Computed values

| Crystal | Symmetry | Case | Functional | Remark | Result | observed |
|---|---|---|---|---|---|---|
| Sr₅Tl₃ | No. 140 | - | DFT-r2SCAN | - | ΔHf -0.4 eV atom⁻¹ | - |
| Ti₃GeO₈ | No. 21 | substitutional Mo impurity at the Ti site | the study of a defect (r²SCAN, against HSE06's band edges) | - | formation energy of the defect with the Fermi level at mid-gap, under growth conditions that favour it -1.03 eV | - |
| Zn₈WTe₇O₃₂ | No. 5 | - | r²SCANh | - | calculated electronic band gap 2.9 eV | - |
| post-perovskite magnesium metagermanate | - | (001) face | band alignment in G0W0 (on r²SCAN's bands) | from the mean of two faces 1.6 eV apart; about 1.8 eV less on a face of like energy | quasiparticle ionisation energy (IE) from G_0W_0 9.04 eV; depth of the G0W0 conduction band minimum below the vacuum level at the most stable surface 3.39 eV | - |
| Hg2CdTe2S | Cmc21 | interstitial Cl | a hydrogen-like model (on r²SCAN+rVV10's band mass) | a hydrogen-like estimate | position of the defect's donor level below E_CBM 0.00 eV; deepest defect transition level, from the nearer of the VBM and CBM 0.00 eV | - |
| La₄ON₃ | No. 65 | (010) face | DFT-r2SCAN | - | r2SCAN molecular adsorption energy of H₂ -0.06 eV | - |
| Ag24S8ClF7 | R3 | - | DFT-r2SCAN | - | ΔHf -0.5 eV atom⁻¹ | - |
| Hf6InN | R-3 | (21-31) surface | DFT-r2SCAN | - | workfunction 4.3 eV | - |
| Th₂S₃ (thorium sesquisulfide) | No. 12 | - | r²SCAN+rVV10 | - | atomic volume 27 Å3/atom | Th2S3 (Pnma): volume = 23.61 Å³/atom (diffraction) |
| Bi₂Ge₂S₅ | No. 164 | - | G₀W₀@r²SCAN (with r²SCAN's spin-orbit coupling added) | - | calculated minimum direct band gap (G0W0+SOC) 0.83 eV; calculated energy of the minimum direct gap above Eg in G₀W₀ with SO coupling 0.09 eV | - |
| CaMg₄Sn₂ | No. 136 | - | DFT-r2SCAN | - | bulk modulus B0 44 GPa | - |
| LiAg₂₃S₈F₈ | No. 1 | - | DFT-HSE06 | - | calculated electronic band gap 1.5 eV | - |
| MnRuAs₂ | No. 31 | neutral vacancy on the Mn sublattice, Mn-rich | DFT-r2SCAN | - | defect formation enthalpy ΔHf 1.2 eV | - |
| Ti₅Al₂C₃ MAX phase | - | F interstitial | DFT-r2SCAN | - | binding energy of a single interstitial F atom 3.04 eV; relaxation volume Ω_rel of an interstitial fluorine atom 4.1 Å3; Δμ_tot of the cell upon incorporation of a single F atom 0.00 μ_B | - |
| orthorhombic barium orthosilicate | - | - | G₀W₀@r²SCAN | - | calculated G₀W₀ quasiparticle band gap 7.48 eV | - |
| Sr₃Au₄Al₄ | No. 71 | (100) face | DFT-r2SCAN | - | workfunction 3.1 eV | - |